First-principles data

Q: What does r2SCAN give for cubic ScRhBi (F-43m)?
A: The density is 9.00 g/cm³, the energy above competing phases is -54 meV/atom, the cohesive energy is 4.71 eV/atom and the states at Fermi level is 0.86 per eV per atom.

Q: What does an optimally tuned hybrid with spin-orbit coupling give for LuAsO4 (I41/a)?
A: The calculated band gap is 6.9 eV.

Task: estimate the r2SCAN+rVV10, from the optical spectrum result for hexagonal BaZnGe (P6<sub>3</sub>/mmc).
Answer: plasma energy of the free electrons 1.92 eV

Q: What does r2SCAN give for monoclinic CaAlSiN<sub>3</sub> (Cc)?
A: The electronic permittivity is 4.40, the lowest optical vibration at Γ is 184 cm⁻¹, the highest vibration at Γ, with the longitudinal shift is 1027 cm⁻¹ and the mean frequency of the polar vibrations is 319 cm⁻¹.

Task: estimate the HSE06 result for rhombohedral BiCuO<sub>2</sub> (R-3m) (remark: without LO-TO splitting).
Answer: top optical phonon 625 cm⁻¹

Task: estimate the HSE06 result for hexagonal KSnP (P6<sub>3</sub>mc).
Answer: calculated band gap 1.5 eV

Task: estimate the a learned potential, quasi-harmonic to first order, on a structure that the potential relaxed and DFT didn't result for hexagonal Zr<sub>5</sub>Tl<sub>3</sub>Sb (P6<sub>3</sub>/mcm).
Answer: thermal expansion along c at 300 K by a learned potential 12.0 10⁻⁶/K

Task: estimate the r2SCAN result for Rb2Sr(TeO3)2 (P-3).
Answer: highest vibration at Γ, without the longitudinal shift 742 cm⁻¹, frequency of the strongest infrared line 688 cm⁻¹, share of the strongest infrared line in the strength of all 55 %, strength of the strongest infrared line 2157 km/mol per formula unit and strength per volume of all the infrared lines 16.20 km/mol per Å³

Q: What does r2SCAN+rVV10 give for cubic Tl<sub>2</sub>TeCl<sub>6</sub> (Fm-3m)?
A: The density-of-states mass of the electrons is 1.40 mₑ, the electron mass in the lightest direction is 0.54 mₑ, the electron mass in the heaviest direction is 0.54 mₑ, the electrons' distance to the next band at their edge is 1.22 eV, the density-of-states mass of the holes is 9.62 mₑ and the hole mass in the lightest direction is 2.85 mₑ.

Q: What does r2SCAN give for alpha-LiMgP (remark: without LO-TO splitting)?
A: The top optical phonon is 351 cm⁻¹.

Q: What does r2SCAN+rVV10 give for orthorhombic Lu<sub>2</sub>Ni<sub>2</sub>Pb (Cmmm)?
A: The energy of formation is -0.5 eV per atom.

Task: estimate the HSE06 result for sylvite (KCl).
Answer: volume 32 Å³ per atom
As measured, it has a volume of 30.94 Å³/atom (diffraction).